PET-OMat-S (machine-learned potential) predicts that Au4Ag5Sb3 (space group P3m1) has an atomic volume of 20.2 Å³/atom.
EAM (force field) predicts that AlCu (space group P-6m2) (under biaxial strain of +2.4% in the (0001) plane) (remark: doubtful: it relaxed to a cell whose proportions differ from the given one's by over 8%) has an atomic volume of 14.6 Å³/atom. As measured, unstrained AlCu (C2/m) has a volume of 14.03 Å³/atom (diffraction).
GGA-PBEsol predicts that FeRuSi4 (space group P4/mmm) has a density of states within about 0.2 eV of the Fermi energy of 0.620 states/eV per atom.
LDA gives TeI2 (tellurium diiodide) (space group P4_2/mnm) an atomic volume of 42.2 Å³/atom.
revPBE predicts that TaNbRu2 (space group P4/mmm) has an atomic volume of 16.3 Å³/atom.
GGA-PBEsol predicts that In7P6As (space group Cm) has a cell length a of 18.19 Å, a lattice parameter b of 4.180 Å, a c-axis lattice parameter of 10.23 Å, a mass per unit volume of 4.900 g/cc, a mean nearest-neighbor separation of 2.550 Å and a ∠(a, c) of the conventional cell of 112.0 °.
GGA-PBEsol gives ordered CdSe0.5Te0.5 (space group P3m1) a cell length a of 4.433 Å, a c-axis lattice parameter of 7.257 Å, a mass per unit volume of 5.800 g/cc, a mean nearest-neighbor separation of 2.675 Å, a minimum first-shell coordination distance d_min of Se of 2.630 Å and a longest Se–neighbour distance in the first coordination sphere of 2.675 Å.
rSCAN gives strontium carbide-II (space group C2/c) (-2% [001] uniaxial strain) a conduction-band effective mass of 0.51 m_e.
revTPSS gives IrO6PdSr2 (space group I4/m) a magnetization M of 0.26 μB per atom.
rVV10 predicts that PdS4Zr (space group P2/m) has an isotropic shear modulus μ (Hill approximation) of 20.14 GPa, a Hill-averaged Young's modulus of 51.76 GPa and a VRH Poisson's ratio of 0.285.
GGA-PBE predicts that LiNa3S4Zn2 (space group Imm2) (+1.6% [100] uniaxial strain) has an atomic volume of 21.0 Å³/atom.
WC gives GaSc2AlB2N6 (space group Cm) a computed direct band gap of 2.212 eV.
r²SCAN gives GaAl3As4 (space group Cc) (remark: doubtful: it includes the strain energy of another functional's geometry) a total energy minus that of the Cm configuration in which 42% of pairs are unlike of -0.004 meV/atom.
GFN1-xTB (tight binding) gives B4N3P (space group P-6m2) (remark: doubtful: it relaxed to a cell whose proportions differ from the given one's by over 8%) an atomic volume of 10.4 Å³/atom.
PET-MAD-S 1.6 (machine-learned potential) gives CGePbSn (space group Pmm2) (remark: doubtful: it relaxed to a cell whose proportions differ from the given one's by over 8%) an incompressibility of 66 GPa.
EAM (force field) gives CoFe2Ni (space group I4/mmm) a frequency of the lowest Γ-point optical mode (negative values denote imaginary frequencies) of 182.3 cm^-1.
LDA predicts that AgCu3O2 (space group Cmce) (under biaxial strain of -1% in the (001) plane) has an atomic volume of 13.2 Å³/atom.
GGA-PBEsol gives AlGaInN3 (space group Cm) an atomic volume of 12.3 Å³/atom.
GGA-PBEsol gives CsCuS2 (space group Cmcm) an atomic volume of 33.9 Å³/atom.
GFN1-xTB (tight binding) gives ordered Ga0.875Al0.125P (space group P-4m2) (under biaxial strain of +2.4% in the (001) plane) an atomic volume of 22.9 Å³/atom.
GGA-PBEsol predicts that CdMnSSe (space group Cm) has a cell length a of 6.996 Å, a lattice parameter b of 4.111 Å, a c-axis lattice parameter of 6.713 Å, a mass per unit volume of 4.788 g/cc, a mean nearest-neighbor separation of 2.422 Å and a ∠(a, c) of the conventional cell of 90.77 °.
GGA-PBE predicts that FePt2 (space group I4/mmm) has an atomic volume of 14.5 Å³/atom.
r²SCAN gives HgTe (space group F-43m) an atomic volume of 35.6 Å³/atom. In the lab, it shows a volume of 33.70 Å³/atom (diffraction).
MACE-MPA-0 (machine-learned potential) predicts that Al4As5Ga2P (space group P3m1) (shear strain of +1.2% between the [0001] and [1-100] directions) has a total energy per atom referenced to zero strain of 0.296 meV/atom and a shear stress τ of 0.342 GPa.